r2SCAN predicts that monoclinic In₄GaAs₃Sb₂ in Cm, No. 8 has a volume of 29.8 Å³/atom. In the lab, Ti2Sn (P63/mmc) shows a volume of 17.81 Å³/atom (diffraction). r2SCAN predicts that Ti2Sn in Cmcm has a volume of 18.3 Å³/atom. MS1 gives hexagonal LaH₃O₃ a volume of 10.3 Å³/atom. Experimentally, Ba3SrTa2O9 (P63/mmc) has a volume of 16.34 Å³/atom (diffraction). PBEsol predicts that trigonal Ba₃SrTa₂O₉ in P3̄m1, No. 164 has a volume of 15.4 Å³/atom. PBEsol predicts that tetragonal Mn₄AlZn₃ in I4/mmm, No. 139 has a volume of 12.7 Å³/atom. Stillinger-Weber (force field) gives monoclinic Cd₃Zn₃S₂Te₃Se in Pm, No. 6 a volume of 26.9 Å³/atom. PET-MAD-S 1.6 (machine-learned potential) predicts that orthorhombic Hf₂TiN in Immm, No. 71 has a volume of 16.2 Å³/atom. SevenNet-l3i5 (machine-learned potential) predicts that TiMoN2 in P-3m1 has a volume of 10.1 Å³/atom. PBEsol gives rhombohedral Y₅Sc₃As₇P in R3m, No. 160 a volume of 22.1 Å³/atom. r2SCAN gives Pt3GeBi5 in P31m a volume of 25.4 Å³/atom. r2SCAN predicts that Cs2SnBr4I2 in I4/mmm has a volume of 40.1 Å³/atom. r2SCAN gives orthorhombic TiNb₅Ge₂ in Amm2, No. 38 a volume of 16.9 Å³/atom. PBEsol predicts that tetragonal Sc₄ZrCu₅ in P4/mmm, No. 123 has a volume of 16.6 Å³/atom. BEEF-vdW predicts that monoclinic AuZnPd₂In₂ in Cm, No. 8 has a volume of 18.2 Å³/atom. HSE06 predicts that orthorhombic Na₄LiI₅ in Immm, No. 71 has a volume of 32.7 Å³/atom. r2SCAN+rVV10 gives monoclinic ZrTeS₄ in P2/m, No. 10 a volume of 23.9 Å³/atom. LDA gives SrCa3Cu2Sb2 in P-4m2 a volume of 24.6 Å³/atom. r2SCAN+rVV10 predicts that cubic Sc₆Al₂O in Fm3̄m, No. 225 has a volume of 19.0 Å³/atom. MACE-MPA-0 (machine-learned potential) predicts that trigonal NaTl₂CrCl₆ in P3̄m1, No. 164 has a volume of 30.0 Å³/atom. PET-OMat-S (machine-learned potential) predicts that orthorhombic Zr₂TiPt₄Si₄ in Immm, No. 71 has a volume of 16.3 Å³/atom. r2SCAN gives LaCuIn3 in I4mm a volume of 24.0 Å³/atom. PET-OMAD-S (machine-learned potential) predicts that orthorhombic Sn₃Si₂ in Imm2, No. 44 has a volume of 27.9 Å³/atom. r2SCAN gives rhombohedral NaTaN₂ in R3̄m, No. 166 a volume of 11.9 Å³/atom. LDA predicts that tetragonal Pd₂CoCuIn₈ in I4/mmm, No. 139 has a volume of 19.9 Å³/atom. HSE06 predicts that monoclinic Cd₂Hg₂S₃Se in Pm, No. 6 has a volume of 26.6 Å³/atom. r2SCAN gives tetragonal Sc₅Pd₄Zn in P4/mmm, No. 123 a volume of 18.0 Å³/atom. r2SCAN predicts that tetragonal Pd₃PtCd₂ in P4/mmm, No. 123 has a volume of 16.2 Å³/atom. When HgPo (Fm-3m) is measured, the volume is 30.52 Å³/atom (diffraction). PET-MAD-S 1.6 (machine-learned potential) predicts that HgPo in Fm-3m has a volume of 30.4 Å³/atom. As measured, PdSe2 (Pbca) has a volume of 21.20 Å³/atom (diffraction). r2SCAN predicts that cubic PdSe₂ has a volume of 20.2 Å³/atom. PBEsol predicts that MgHf5Ir6 in Immm has a volume of 16.7 Å³/atom. PBEsol gives orthorhombic Mn₃Al₃Si₂Ge in Fmm2, No. 42 a volume of 12.2 Å³/atom. r2SCAN predicts that VW2GeSi5 in I4mm has a volume of 13.4 Å³/atom.